Calculations on AgAuS (space group Fddd) with PBEsol yield a volume of 20 Å³/atom.
With PBEsol, we obtain for NaBaTiNbO6 (space group F-43m) a volume of 12 Å³/atom.
With PBEsol, we obtain for Nb6CN5 (space group P2/m) a volume of 11 Å³/atom.
With MACE-MPA-0 (machine-learned potential), we obtain for Al<sub>2</sub>HfMgO<sub>6</sub> (space group I-42m) a volume of 10 Å³/atom.
Calculations on ordered Ga<sub>0.5</sub>Al<sub>0.5</sub>Sb (space group R3m) (+1.2% (0001) biaxial strain) with PET-OMAD-S (machine-learned potential) yield a volume of 29 Å³/atom.
With PBE+D3(BJ), we obtain for ClLiNNb (space group P-6m2) (+1.6% (0001) biaxial strain) a volume of 13 Å³/atom.
Calculations on CHf<sub>4</sub>N<sub>3</sub> (space group Pm-3m) with PBEsol yield a volume of 12 Å³/atom.
With r2SCAN, we obtain for Au4In5Ga3 (space group P-43m) a volume of 22 Å³/atom.
Calculations on Co<sub>2</sub>CuO<sub>2</sub>S<sub>2</sub> (space group Imma) (under uniaxial strain of +1% in the [001] direction) with SevenNet-0 (machine-learned potential) (remark: doubtful: it relaxed to a cell whose proportions differ from the given one's by over 8%) yield a volume of 11 Å³/atom.
With PBE+U, we obtain for MnNaNiO<sub>4</sub> (space group Imma) a volume of 11 Å³/atom.
Experimentally, LuMnO3 (P63cm) has a volume of 12.04 Å³/atom (diffraction). With PBE+U, we obtain for LuMnO3 (space group P63cm) a volume of 12 Å³/atom.
With r2SCAN, we obtain for CuCdInO3 (space group P3m1) (at 15 GPa) a volume of 11 Å³/atom.
Calculations on InAlO3 (space group R3c) (-0.75% uniaxial strain along [1-100]) with PBEsol yield a volume of 10 Å³/atom.
Calculations on PbCaSb4O12 (space group P-31m) (-1% uniaxial strain along [1-100]) with PBEsol yield a volume of 14 Å³/atom.
Calculations on Ir<sub>2</sub>Sb (space group Fm-3m) with AM05 yield a volume of 18 Å³/atom.
Calculations on BiCaK (space group P4/nmm) with LDA yield a volume of 37 Å³/atom.
Calculations on GeSiW (space group I4mm) (+2.25% (100) biaxial strain) with PBEsol yield a volume of 15 Å³/atom.
Calculations on BO<sub>7</sub>Sr<sub>3</sub>V (space group P6<sub>3</sub>mc) with PBE+U yield a volume of 15 Å³/atom.
In experiments on AgGaO2 (Pna21), the volume is 13.59 Å³/atom (293 K, diffraction). Calculations on 2H-AgGaO<sub>2</sub> with PBE yield a volume of 12 Å³/atom.
With PBE, we obtain for TaNbC2 (space group P-6m2) (P-6m2 order with 62% unlike pairs) a volume of 12 Å³/atom.
Calculations on MgHfHg6 (space group P-6m2) with r2SCAN yield a volume of 22 Å³/atom.
Calculations on CoFeMn<sub>2</sub> (space group P4/mmm) (under uniaxial strain of +2% in the [001] direction) with revPBE yield a volume of 12 Å³/atom.
As measured, Al2O3 (R-3c) has a volume of 8.49 Å³/atom (298 K, diffraction). With PET-MAD-S 1.6 (machine-learned potential), we obtain for bixbyite Al<sub>2</sub>O<sub>3</sub> (space group Ia-3) a volume of 9 Å³/atom.
With r2SCAN, we obtain for Ca<sub>2</sub>O<sub>6</sub>SnZr (space group I4/m) a volume of 13 Å³/atom.